| Compound | Space group | Case | Method | Remark | Computed band-gap energy [eV] | measured |
|---|---|---|---|---|---|---|
| ferroelectric LiNbO3 | R3c | - | B3LYP | - | 5.35 | band gap 4.0 eV (approximate) |
| Ag2GeS3 | Cmc21, no. 36 | single point on the r2SCAN geometry | LC-ωPBE | - | 6.55 | optical gap 2.04 eV (extrapolated as for an indirect gap, at an unstated temperature, by diffuse reflectance, on a polycrystalline sample) |
| Hg7InS6Cl5 | P-1 | - | DFT-PBEsol | - | 1.56 | Hg7InS6Cl5 (triclinic): band gap 2.54 eV |
| FeSb2O4 | P42/mbc | - | HSEsol | - | 1.69 | - |
| scheelite-type BaO4W | I41/a, no. 88 | single point on the r2SCAN geometry | LAK | - | 5.41 | - |
| Cs2Ge3Se8Zn | P212121, no. 19 | based on the r²SCAN-rVV10 crystal structure | B3LYP | it relaxed far from the starting structure | 2.64 | band gap 2.31 eV (orthorhombic) |
| orthorhombic perovskite GaLaO3 | - | single point on the r2SCAN geometry | G₀W₀@PBE | - | 5.44 | band gap 4.4 eV |
| AsK3S11Ta2 | Cc, no. 9 | - | PBE0 | - | 3.54 | optical gap 2.21 eV (powder, electronic absorption spectroscopy) |
| α-MoO4Zn | - | - | r2SCAN0 | - | 6.37 | optical gap 3.96 eV (roughly, as the cut-off of a 2 mm thickness, at an unstated temperature, by optical transmission, on a single crystal) |
| CsCuS3Zr | Cmcm, no. 63 | - | DFT-r2SCAN | - | 0.88 | band gap 1.42 eV (diffuse reflectance) |
| vacancy-ordered double perovskite Rb2SnBr6 | Fm-3m | on the r2SCAN+rVV10 structure | r2SCAN0 | - | 3.17 | - |
| N2O6Sr | Pa-3, no. 205 | - | optB86b-vdW | - | 3.78 | - |